DFT results

NdSeCl (Pnma) was studied in DFT-PBE, where its volume equals 24.4 Å³ per atom.
Measurements on Fe3P2O8 (P21/c) find a volume of 11.48 Å³/atom (10 K, diffraction). Within DFT-HSE06, Fe<sub>3</sub>P<sub>2</sub>O<sub>8</sub> (P2<sub>1</sub>/c) is found to have a volume of 13.1 Å³ per atom.
Within DFT-r2SCAN, RbSc2Cl6 (Fd-3m) is found to have a volume of 32.2 Å³ per atom.
TaTeSe (C2/m) was studied in r2SCAN+D4, where its volume equals 24.7 Å³ per atom.
In<sub>2</sub>RbCl<sub>2</sub>F<sub>5</sub> (I4/mmm) was studied in DFT-r2SCAN, where its volume equals 20.9 Å³ per atom.
Ga<sub>2</sub>ZrBr<sub>6</sub> (gallium zirconium bromide) (P-3) was studied in r2SCAN+rVV10, where its volume equals 31.1 Å³ per atom.
Within DFT-r2SCAN, SrEuHf<sub>2</sub>O<sub>6</sub> (strontium europium hafnium oxide) (Cmmm) is found to have a volume of 13.7 Å³ per atom.
LiMnCrF6 (P-421m) was studied in r2SCAN+U, where its volume equals 11.4 Å³ per atom.
Na<sub>5</sub>Cu<sub>4</sub>O<sub>9</sub> (sodium copper oxide) (P-1) was studied in DFT-r2SCAN, where its volume equals 10.8 Å³ per atom.
CsGaF<sub>4</sub> (cesium gallium fluoride) (I4<sub>1</sub>/a) was studied in DFT-r2SCAN, where its volume equals 20.2 Å³ per atom.
BiXeF<sub>9</sub> (P1) was studied in r2SCAN+D4, where its volume equals 16.0 Å³ per atom.
Within DFT-r2SCAN, U<sub>2</sub>Si (uranium silicide) (C2/m) (spin-unpolarized) is found to have a volume of 19.4 Å³ per atom.
Within DFT-r2SCAN, Th<sub>3</sub>Pt<sub>4</sub>Sb<sub>4</sub> (thorium platinum antimonide) (I-42m) is found to have a volume of 27.7 Å³ per atom.
Experiment gives Rb2NaYF6 (Fm-3m) a volume of 17.59 Å³/atom (diffraction). elpasolite Rb2NaYF6 (Fm-3m) was studied in DFT-r2SCAN, where its volume equals 17.2 Å³ per atom.
Within optB86b-vdW, Cs<sub>3</sub>Cl<sub>2</sub> (cesium chloride) (R-3m) is found to have a volume of 52.9 Å³ per atom.
Within DFT-r2SCAN, Cs<sub>2</sub>CoMnS<sub>4</sub> (cesium cobalt manganese sulfide) (Imm2) is found to have a volume of 29.1 Å³ per atom.